Computed values

| Formula | Symmetry | System | measured | Method | Remark | Result |
|---|---|---|---|---|---|---|
| TaPO5 | C2/m | - | TaPO5 (P21/c): volume = 14.08 Å³/atom (diffraction) | PBEsol | - | atomic volume 13 Å^3/atom |
| MgSn | Pmmn | (100)-oriented surface, 8.9 Å thick layer | - | LDA | - | specific surface energy 0.7 J m-2 |
| SnSiS2Te2 | Pm | sheet, 2 layers | - | r2SCAN+rVV10 | - | calculated E_gap 0.0 eV |
| L12 PdNi3 | Pm-3m | (111)-oriented surface, 8.4 Å thick layer | - | CHGNet 0.3.0 (machine-learned potential) | - | specific surface energy 1.4 J m-2 |
| PtNiSi2 | Pmn21 | - | - | PBE | - | near-Fermi-level density of states (DOS, window half-width ≈ 0.2 eV) 0.269 states/eV per atom |
| anatase TiO2 | I41/amd | (100) surface, 3.8 Å film | TiO2 (anatase, I41/amd): electron affinity = 4.1 eV (conduction band minimum relative to vacuum) | HSEsol | - | CBM depth below vacuum 4.4 eV |
| α-lanthanum carbide | - | - | a = 3.94, c = 6.572 Å (body-centred tetragonal) | PBE | - | a-axis lattice constant 3.948 Å; cell length c 6.574 Å |
| LiAlO2 | P41212 | (001) surface, 4.7 Å film | - | revPBE+D3(BJ) | - | IP 6.0 eV |
| LiC | Immm | neutral point defect Va_Li, supercell of 32 atoms, under lithium-rich conditions | - | PW91 | - | energy of formation 4.2 eV |
| NbNO | C2/m | - | NbNO (P21/c): band gap = 2.1 eV (film) | r2SCAN | - | calculated E_gap 2.0 eV |
| GaCCl | P-3m1 | atomically thin sheet, layer count 2 | - | rev-vdW-DF2 | - | work function φ 6.1 eV |
| RbMo3Te3 | P6_3/m | (0001)-oriented surface, 11.4 Å thick layer | - | PBEsol | - | specific surface energy 0.8 J m-2 |
| rh-indium sesquioxide | - | (0001)-oriented surface, 4.9 Å thick layer | - | PBE | - | specific surface energy 1.1 J m-2 |
| Pb4HfZrTi2O12 | Imm2 | - | - | revPBE | doubtful | effective mass of electrons 1.13 m_e |
| Sn2SiHfO8 | Pmmm | - | - | PBEsol | - | mean interatomic distance between silicon and its 6 nearest neighbouring atoms 1.912 Å |
| CuPt-ordered Ga2PAs | - | (11-20)-oriented surface, 8.0 Å thick layer | - | PBE+D3 | - | IP 5.2 eV |
| AuPdSn2 | P-3m1 | (11-20)-oriented surface, 8.5 Å thick layer | - | PBE | - | specific surface energy 0.8 J m-2 |
| Pt2GeSi | Pmma | (100) surface, 9.8 Å film | - | r2SCAN | - | work function φ 4.9 eV |
| Cu7Ni | Fm-3m | - | - | LDA | - | near-Fermi-level density of states (DOS, window half-width ≈ 0.4 eV) 0.356 states/eV per atom |
| rutile ZnF2 | P42/mnm | (110) surface, 10.2 Å film | - | PBE+D3(BJ) | doubtful: it includes the strain energy of another functional's geometry | specific surface energy 0.6 J m-2 |
| hexagonal LiO | P63/mmc | neutral O vacancy, 32-atom cell, O-rich | - | PBEsol+D3(BJ) | - | energy of formation 1.2 eV |
| Zn4SeS3 | P-43m | point defect Ga_Zn, 1/16 substitution | - | HSE06 | - | calculated maximum bandgap in the neighbourhood of the Fermi energy 1.996 eV; calculated energy of the lowest unoccupied state relative to the highest occupied state 0.218 eV; total spin magnetic moment of the cell 1 Bohr magnetons; largest on-site spin moment 0.218 Bohr magnetons |
| Na2PS3 | C2/m | Ba substituting for Na (site 2 of 2), 1 in 12 | - | r2SCAN | - | calculated maximum bandgap in the neighbourhood of the Fermi energy 2.749 eV; calculated energy of the lowest unoccupied state relative to the highest occupied state 0.000 eV |
| orthorhombic ruthenium diboride | - | point defect Co_Ru, 1/8 substitution | - | SevenNet-0 (machine-learned potential) | - | substitution energy 0.2 eV |